## matlockite-type BaFBr
PET-OMAD-S (machine-learned potential) results
G_VRH: 17.28 GPa
polycrystalline Young's modulus (Hill): 45.28 GPa
elastic constant C11: 64.05 GPa
elastic constant C12: 25.67 GPa
elastic constant C13: 31.85 GPa
elastic constant C33: 51.30 GPa
measured: C11 71.3 GPa (sound velocities), C12 25 GPa (sound velocities), C13 34.3 GPa (sound velocities), C33 55.4 GPa (sound velocities)

## B1 strontium selenide
PET-OMAD-S (machine-learned potential) results
G_VRH: 26.74 GPa
polycrystalline Young's modulus (Hill): 65.74 GPa
elastic constant C11: 98.96 GPa
elastic constant C12: 11.28 GPa
elastic constant C44: 18.98 GPa
isotropic Poisson ratio (VRH): 0.230

## WMoC (space group P3m1)
PET-OMat-S (machine-learned potential) results
G_VRH: 139.3 GPa
polycrystalline Young's modulus (Hill): 358.2 GPa
elastic constant C11: 465.2 GPa
elastic constant C12: 148.5 GPa
elastic constant C13: 198.6 GPa
elastic constant C33: 493.8 GPa

## Lu₂VPO₈ (space group I-4m2, tetragonal)
PET-OMAD-S (machine-learned potential) results
G_VRH: 50.67 GPa
polycrystalline Young's modulus (Hill): 134.8 GPa
Γ-point frequency of the computational cell's topmost phonon branch: 996.1 cm-1
ΔH_mix relative to LuPO₄ (I41/amd) and LuVO₄ (I41/amd): 0.783 meV per atom
isotropic Poisson ratio (VRH): 0.330
speed of sound (longitudinal, polycrystalline): 5.614 km s⁻¹

## CdZnS₂ (space group P-4m2, tetragonal), (001) biaxial strain, ε = -1.2%
GGA-PBEsol results
G_VRH: 23.77 GPa
polycrystalline Young's modulus (Hill): 64.32 GPa
elastic constant C11: 111.1 GPa
elastic constant C12: 40.27 GPa
elastic constant C13: 63.52 GPa

## TiSiC₂ (space group R3m, rhombohedral), (0001) biaxial strain, ε = +1.5%
GGA-PBEsol results
G_VRH: 70.96 GPa
polycrystalline Young's modulus (Hill): 187.4 GPa
elastic constant C11: 322.1 GPa
elastic constant C12: 95.78 GPa
elastic constant C13: 96.05 GPa

## La₃YN (space group Pm-3m, cubic)
MACE-MPA-0 (machine-learned potential) results
G_VRH: 28.05 GPa
polycrystalline Young's modulus (Hill): 70.55 GPa
elastic constant C11: 73.78 GPa
elastic constant C12: 35.82 GPa
elastic constant C44: 36.45 GPa
isotropic Poisson ratio (VRH): 0.258

## RbCl (space group Pm-3m)
GGA-PBEsol results
G_VRH: 11.73 GPa
polycrystalline Young's modulus (Hill): 29.54 GPa
elastic constant C11: 44.79 GPa
elastic constant C12: 8.22 GPa
elastic constant C44: 8.65 GPa
measured: RbCl (Fm-3m): shear modulus 7.63 GPa; RbCl (cubic, Fm-3m): Young's modulus 21 GPa (polycrystal, 293 K)

## B32 lithium aluminide
PET-OMAD-S (machine-learned potential) results
G_VRH: 32.25 GPa
polycrystalline Young's modulus (Hill): 78.73 GPa
elastic constant C11: 68.51 GPa
elastic constant C12: 36.21 GPa
elastic constant C44: 51.08 GPa
isotropic Poisson ratio (VRH): 0.221

## CsRb₃Pd₂C₄ (space group Cm, monoclinic)
PET-OMAD-S (machine-learned potential) results
G_VRH: 13.24 GPa
polycrystalline Young's modulus (Hill): 35.07 GPa
Γ-point frequency of the computational cell's topmost phonon branch: 1812 cm-1
ΔH_mix relative to Rb₂PdC₂ (P-3m1) and Cs₂PdC₂ (P-3m1): 2.326 meV per atom
isotropic Poisson ratio (VRH): 0.324
speed of sound (longitudinal, polycrystalline): 3.527 km s⁻¹

## zinc-blende cadmium telluride (space group F-43m, cubic)
PET-OMAD-S (machine-learned potential) results
G_VRH: 13.57 GPa
polycrystalline Young's modulus (Hill): 36.66 GPa
elastic constant C11: 51.54 GPa
elastic constant C12: 35.43 GPa
elastic constant C44: 19.25 GPa
isotropic Poisson ratio (VRH): 0.350
measured: shear modulus 14.2 GPa, Young's modulus 37 GPa (zincblende), C11 53.3 GPa (single crystal, 293 K, ultrasonic), C12 36.8 GPa (298 K), C44 20.61 GPa (zinc blende, 77 K), Poisson's ratio 0.41 (zincblende)

## ilmenite potassium metaantimonate
GGA-PBEsol results
G_VRH: 34.17 GPa
polycrystalline Young's modulus (Hill): 88.48 GPa
elastic constant C11: 171.6 GPa
elastic constant C12: 81.48 GPa
elastic constant C13: 27.94 GPa

## CsCl-type AlNi
GGA-PBEsol results
G_VRH: 79.47 GPa
polycrystalline Young's modulus (Hill): 206.8 GPa
elastic constant C11: 224.8 GPa
elastic constant C12: 147.9 GPa
elastic constant C44: 128.6 GPa
Γ-point frequency of the computational cell's topmost phonon branch: 343.9 cm-1
measured: shear modulus 70 GPa (single crystal, aggregate average of measured single-crystal constants), Young's modulus 188 GPa, C11 199 GPa, C12 143 GPa (B2, single crystal, 298 K), C44 116 GPa

## BaCd₃F₈ (space group Pm-3m, cubic)
GGA-PBEsol results
G_VRH: 22.31 GPa
polycrystalline Young's modulus (Hill): 62.00 GPa
Γ-point frequency of the computational cell's topmost phonon branch: 390.6 cm-1
isotropic Poisson ratio (VRH): 0.389
speed of sound (longitudinal, polycrystalline): 4.538 km s⁻¹
polycrystalline transverse sound velocity: 1.933 km s⁻¹

## Zn₃CdO₄ (space group Pm-3m, cubic)
DFT-LDA results
G_VRH: 76.04 GPa
polycrystalline Young's modulus (Hill): 201.9 GPa
Γ-point frequency of the computational cell's topmost phonon branch: 575.4 cm-1
isotropic Poisson ratio (VRH): 0.328
speed of sound (longitudinal, polycrystalline): 6.286 km s⁻¹
polycrystalline transverse sound velocity: 3.182 km s⁻¹

## Ga₂PN (space group P-4m2, tetragonal)
GGA-PBEsol results
G_VRH: 66.37 GPa
polycrystalline Young's modulus (Hill): 167.7 GPa
elastic constant C11: 218.6 GPa
elastic constant C12: 51.14 GPa
elastic constant C13: 87.64 GPa
elastic constant C33: 174.0 GPa